First-principles data

Calculations on MoTiN2 (P4/mmm) with PET-OMAD-S (machine-learned potential) yield a stiffness matrix element C44 of 77.28 GPa, a Poisson's ratio νH in the Hill approximation of 0.328, a polycrystalline P-wave velocity of 7.805 km s⁻¹, a vt (polycrystal) of 3.947 km s⁻¹ and a θD from the mean sound velocity of 620.4 K.
Calculations on NbGaCu₄O₈ (#119) with PET-OMat-S (machine-learned potential) yield a stiffness matrix element C44 of 26.34 GPa.
With GGA-PBEsol, we obtain for ordered GaAs₀.₅Sb₀.₅ (#115) (lattice fixed to that of In₂AsSb) (remark: doubtful) a stiffness matrix element C44 of 27.83 GPa, a Poisson's ratio νH in the Hill approximation of 0.039, a polycrystalline P-wave velocity of 3.400 km s⁻¹, a vt (polycrystal) of 2.355 km s⁻¹ and a θD from the mean sound velocity of 241.7 K.
With GGA-PBE, we obtain for PtRb₂Si₂ (#164) a stiffness matrix element C44 of 0.68 GPa and a Poisson's ratio νH in the Hill approximation of 0.326.
Calculations on In₃P₂As (#119) with PET-OMAD-S (machine-learned potential) yield a stiffness matrix element C44 of 39.20 GPa, a Poisson's ratio νH in the Hill approximation of 0.295, a hardness (Vickers, empirical estimate) of 4.397 GPa, a polycrystalline P-wave velocity of 4.450 km s⁻¹, a vt (polycrystal) of 2.399 km s⁻¹ and a θD from the mean sound velocity of 268.0 K.
With GGA-PBE, we obtain for KBa3Ru2O9 (P63/mmc) a stiffness matrix element C44 of 26.70 GPa, a highest spin magnetic moment among all atomic sites of 1.095 Bohr magnetons, a Poisson's ratio νH in the Hill approximation of 0.251, a polycrystalline P-wave velocity of 4.048 km s⁻¹, a vt (polycrystal) of 2.336 km s⁻¹ and a θD from the mean sound velocity of 300.1 K.
With rigid-ion Morse (force field), we obtain for CoMgO₂ (#156) (remark: not the ground state) a stiffness matrix element C44 of 39.98 GPa.
With SevenNet-l3i5 (machine-learned potential), we obtain for TiNbPb₂O₆ (#160) a stiffness matrix element C44 of 49.16 GPa, a Poisson's ratio νH in the Hill approximation of 0.302, a polycrystalline P-wave velocity of 4.841 km s⁻¹, a vt (polycrystal) of 2.580 km s⁻¹ and a θD from the mean sound velocity of 362.4 K.
With PET-OMAD-S (machine-learned potential), we obtain for α-WO₃ (#129) a stiffness matrix element C44 of 57.97 GPa, a Poisson's ratio νH in the Hill approximation of 0.268, a polycrystalline P-wave velocity of 6.576 km s⁻¹, a vt (polycrystal) of 3.700 km s⁻¹ and a θD from the mean sound velocity of 509.6 K. As measured, WO3 (phase not stated) has a Debye temperature of 380 K (1 to 55 K, calorimetric, heat capacity).
Calculations on CuAu-ordered In₀.₅Ga₀.₅Sb with PET-OMAD-S+D3(BJ) (machine-learned potential) yield a stiffness matrix element C44 of 31.01 GPa, a Poisson's ratio νH in the Hill approximation of 0.300, a hardness (Vickers, empirical estimate) of 3.521 GPa, a polycrystalline P-wave velocity of 3.734 km s⁻¹, a vt (polycrystal) of 1.995 km s⁻¹ and a θD from the mean sound velocity of 212.7 K.
Calculations on Sc (#225) with GGA-PBE yield a stiffness matrix element C44 of 31.52 GPa, a Poisson's ratio νH in the Hill approximation of 0.308, a polycrystalline P-wave velocity of 5.182 km s⁻¹, a vt (polycrystal) of 2.731 km s⁻¹ and a θD from the mean sound velocity of 312.4 K. Measurements on Sc (P63/mmc) find a Poisson's ratio of 0.279 (polycrystal, 295 K), a longitudinal speed of sound of 5.57 km/s, a transverse speed of sound of 3.07 km/s and a Debye temperature of 346 K (calorimetric, limit T to 0 K).
With PET-OMat-S (machine-learned potential), we obtain for MoCrC (#119) a stiffness matrix element C44 of 116.6 GPa.
With PET-MAD-S 1.6 (machine-learned potential), we obtain for BiBeLi (#194) a stiffness matrix element C44 of 7.13 GPa and a Poisson's ratio νH in the Hill approximation of 0.263.
Calculations on Cd₂LaKO₄ (#123) with SevenNet-0 (machine-learned potential) yield a stiffness matrix element C44 of 10.54 GPa.
With r²SCAN, we obtain for Au a stiffness matrix element C44 of 26.11 GPa, a Poisson's ratio νH in the Hill approximation of 0.443, a polycrystalline P-wave velocity of 3.114 km s⁻¹, a vt (polycrystal) of 0.993 km s⁻¹ and a θD from the mean sound velocity of 129.6 K. Measurements on Au (Fm-3m) find a C44 of 42 GPa (fcc), a Poisson's ratio of 0.42 (fcc, as drawn), a longitudinal speed of sound of 3.24 km/s (polycrystal, 295 K), a transverse speed of sound of 1.2 km/s (polycrystal, 295 K) and a Debye temperature of 162 K (0 K, from elastic constants).
Calculations on CdLi₆O₄ (#137) with MACE-MPA-0 (machine-learned potential) yield a stiffness matrix element C44 of 34.41 GPa, a Poisson's ratio νH in the Hill approximation of 0.279, a polycrystalline P-wave velocity of 6.519 km s⁻¹, a vt (polycrystal) of 3.611 km s⁻¹ and a θD from the mean sound velocity of 552.0 K.
Calculations on Sn3N4 (I-43d) with PBEsol+D3 yield a stiffness matrix element C44 of 57.91 GPa.
Calculations on OsWTa₂ (#225) with GGA-PBE yield a stiffness matrix element C44 of 118.2 GPa, a Poisson's ratio νH in the Hill approximation of 0.289, a polycrystalline P-wave velocity of 4.941 km s⁻¹, a vt (polycrystal) of 2.692 km s⁻¹ and a θD from the mean sound velocity of 351.0 K.
Calculations on GePb9 (R3m) with MACE-MPA-0 (machine-learned potential) yield a stiffness matrix element C44 of 4.26 GPa.
With BLYP, we obtain for WZ InP a stiffness matrix element C44 of 24.39 GPa, a Poisson's ratio νH in the Hill approximation of 0.246, a hardness (Vickers, empirical estimate) of 4.443 GPa, a polycrystalline P-wave velocity of 4.498 km s⁻¹, a vt (polycrystal) of 2.610 km s⁻¹ and a θD from the mean sound velocity of 283.9 K. In experiments on InP (F-43m), the longitudinal speed of sound is 5.16 km/s and the Debye temperature is 425 K (quoted as acoustic-phonon Debye temperature, approximate). In experiments on InP (cubic, F-43m), the Knoop hardness is 535 kgf/mm² (298 K). In experiments on InP (zincblende, F-43m), the Poisson's ratio is 0.37 (single crystal, 300 K, stress and strain within (111) plane, derived from measured elastic constants, ultrasound velocity) and the transverse speed of sound is 3.1 km/s (300 K).
Calculations on wurtzite InSb (P63mc) with GGA-PBEsol (remark: doubtful) yield a stiffness matrix element C44 of 16.12 GPa, a Poisson's ratio νH in the Hill approximation of 0.308, a hardness (Vickers, empirical estimate) of 2.839 GPa, a polycrystalline P-wave velocity of 3.457 km s⁻¹, a vt (polycrystal) of 1.821 km s⁻¹ and a θD from the mean sound velocity of 185.9 K. Experimentally, InSb (F-43m) has a Poisson's ratio of 0.298 (isotropic average of measured elastic constants), a Knoop hardness of 2.2 GPa, a longitudinal speed of sound of 3.4 km/s, a transverse speed of sound of 1.91 km/s (293 K) and a Debye temperature of 202 K.
Calculations on ordered HgS₀.₆Se₀.₄ (#160) with MACE-MPA-0 (machine-learned potential) yield a stiffness matrix element C44 of 11.52 GPa, a Poisson's ratio νH in the Hill approximation of 0.358, a polycrystalline P-wave velocity of 2.914 km s⁻¹, a vt (polycrystal) of 1.369 km s⁻¹ and a θD from the mean sound velocity of 149.9 K.
Calculations on PdPt₂Ni₉ (#123) with EAM (force field) yield a stiffness matrix element C44 of 100.6 GPa.
With GGA-PBE, we obtain for Heusler Zn₂AgAu a stiffness matrix element C44 of 51.50 GPa and a Poisson's ratio νH in the Hill approximation of 0.405.